DFT results

Within r2SCAN+rVV10, monoclinic Cs2NdScS4 (space group P2/c, #13) is found to have a calculated density of 4.29 g/cc and a formation energy with respect to competing phases of 24 meV per atom.
Within DFT (r2SCAN), tetragonal BaSrCa4Ru8Si8 (space group P4/mmm, #123) is found to have a heat of formation of -0.71 eV atom⁻¹.
hexagonal LiBC (space group P-6m2, #187) was studied in r2SCAN+rVV10, where its heat of formation equals -0.43 eV atom⁻¹.
Within hybrid DFT (HSE06), tetragonal HfTiO4 (space group I41/amd, #141) is found to have a computed minimum vertical gap between the valence and conduction bands of 5.30 eV and a computed E_g (with SOC) of 5.30 eV. Experiment gives HfTiO4 (orthorhombic, Pbcn) an optical gap of 3.42 eV (film, annealed, indirect allowed transition, XPS Hf:Ti 0.38:0.62, optical absorption).
Within G0W0 from r2SCAN (with r2SCAN's spin-orbit coupling added), NaLa(O2)2 (space group P-1) is found to have a computed smallest direct gap from G0W0 with spin-orbit coupling of 6.47 eV and a computed ΔE_g (direct minus fundamental, SOC-corrected G0W0) of 0.06 eV.
CsCuThSeS2 (space group Cmcm) was studied in DFT (r2SCAN), where its calculated density equals 5.34 g/cc and its E_coh per atom equals 4.82 eV atom⁻¹.
orthorhombic NiCrO4 (space group Cmcm, #63) was studied in r2SCAN+rVV10, where its mean atomic volume equals 11.1 Å3/atom. Measurements on it find a volume of 11.57 Å³/atom (diffraction).
The (0001) surface of NaLa4InGe2Te3 (space group P3m1) was studied in DFT (r2SCAN), where its γ_surf equals 0.12 J m-2.
Within DFT (r2SCAN), tetragonal BaCaPd4Si4 (space group P4/mmm, #123) is found to have a mean atomic volume of 19.5 Å3/atom.
Within DFT (r2SCAN), tetragonal Fe18CoGa4Te4 (space group P4/mmm, #123) is found to have a G-modulus of 50 GPa and a Young's modulus E of 129 GPa.
Within DFT (r2SCAN), Co12Zn3GaN3 (space group R-3m) is found to have a mean atomic volume of 10.5 Å3/atom.
a monoclinic Rh2SnAs(010) slab (space group P21/c, #14) was studied in r2SCAN+rVV10, where its γ_surf equals 1.54 J m-2.
Ta13O33 (space group C2) was studied in DFT (r2SCAN), where its magnetic moment equals 0.00 Bohr magnetons per atom.
Within r2SCAN+rVV10, a monoclinic BiInSe2(001) slab (space group P21/m, #11) is found to have a VBM depth below vacuum of 4.06 eV.
Within DFT (r2SCAN), a monoclinic TaW2Co2NiB3(012) slab (space group P21/c, #14) (spin polarization neglected) is found to have a γ_surf of 3.54 J m-2.
trigonal SrTa2O6 (space group P-31m, #162) was studied in hybrid DFT (HSE06), where its computed band-gap energy equals 6.10 eV. Experimentally, SrTa2O6 (orthorhombic, Pnma) has a band gap of 4.4 eV.